hybrid DFT (HSE06) predicts that the (001) surface of Pt (space group Fm-3m) (9.8 Å film) has a vacuum work function of 5.77 eV. As measured, Pt (Fm-3m) has a work function of 5.65 eV (photoelectric effect and contact potential difference).
DFT (PBEsol) predicts that a NiPt3(110) slab (space group Pmmm) (slab thickness = 6.6 Å) has a vacuum work function of 5.70 eV.
DFT (r2SCAN) gives an IrRbPoO6(11-20) slab (space group P312) (slab thickness = 5.5 Å) (remark: doubtful) a vacuum work function of 6.05 eV.
hybrid DFT (HSE06) predicts that the (001) surface of AuSn3Sb (space group P21/c) (17.8 Å film) has a vacuum work function of 4.17 eV.
r2SCAN+D3(BJ)-ATM+SOC gives an ultrathin sheet of TiHf2Te6 (space group R-3) (layer count 2) (remark: doubtful) a vacuum work function of 4.84 eV.
hybrid DFT (HSE06) predicts that a GaAu2CaGe(100) slab (space group P4/nmm) (slab thickness = 8.6 Å) has a vacuum work function of 3.90 eV.
DFT-LDA predicts that the (100) surface of Ta2Nb4CN5 (space group C2/m) (11.3 Å film) has a vacuum work function of 3.66 eV.
v2-sregTM gives an AlNi2Nb(11-20) slab (space group P6_3/mmc) (slab thickness = 10.0 Å) a vacuum work function of 4.71 eV.
DFT (PBEsol) predicts that the (110) surface of Ba3Ga4Si2 (space group C2/m) (16.2 Å film) has a vacuum work function of 3.19 eV.
HISS gives a (100) film of YPd2Ga (about 7 Å thick, with Si for the outermost Ga) a vacuum work function of 4.22 eV.
HISS+SOC gives an AlZnIr2(110) slab (space group Fm-3m) (slab thickness = 12.7 Å) a vacuum work function of 4.97 eV.
HSE06+D3(BJ) gives an ultrathin sheet of Pt2TaSSe5 (space group Cm) (1-layer) (remark: doubtful) a vacuum work function of 4.38 eV.
hybrid DFT (HSE06) gives a SnTa8(110) slab (space group I4/mmm) (slab thickness = 13.9 Å) a vacuum work function of 5.06 eV.
DFT (r2SCAN) gives a LaCa3Ge2(110) slab (space group Pmc2_1) (slab thickness = 12.7 Å) a vacuum work function of 3.35 eV.
hybrid DFT (HSE06) gives a Zn3Cu2PtHf3(10-10) slab (space group P-62m) (slab thickness = 5.9 Å) a vacuum work function of 3.63 eV.
DFT (r2SCAN) gives a Ga2Pd2Ba3(100) slab (space group Immm) (slab thickness = 4.3 Å) a vacuum work function of 2.69 eV.
HISS predicts that an Al3Rh(11-20) slab (space group P6_3/mmc) (slab thickness = 8.5 Å) has a vacuum work function of 4.64 eV.
DFT (r2SCAN) gives the (010) surface of V9Cu (space group Cmmm) (4.0 Å film) a vacuum work function of 4.46 eV.
DFT (r2SCAN) predicts that the (010) surface of PtAgO2 (space group C2/m) (7.7 Å film) has a vacuum work function of 5.27 eV.
DFT (r2SCAN) predicts that the (110) surface of MoRh (space group P4/mmm) (7.7 Å film) has a vacuum work function of 4.51 eV.
DFT (r2SCAN) gives a ZnAgAuPt(110) slab (space group P4mm) (slab thickness = 8.1 Å) a vacuum work function of 4.73 eV.
DFT (PBEsol) gives a (100) film of CaY2Zn2 (about 12 Å thick (on the ordered crystal's own axes), with Er for the outermost Y) a vacuum work function of 3.22 eV.
DFT (PBEsol) gives a HfBe2(11-20) slab (space group P6/mmm) (slab thickness = 11.3 Å) a vacuum work function of 4.32 eV.
SOGGA gives a (100) film of LaAg2Zn2 (about 8 Å thick (on the ordered crystal's own axes), with Hg for the outermost Ag) a vacuum work function of 3.64 eV.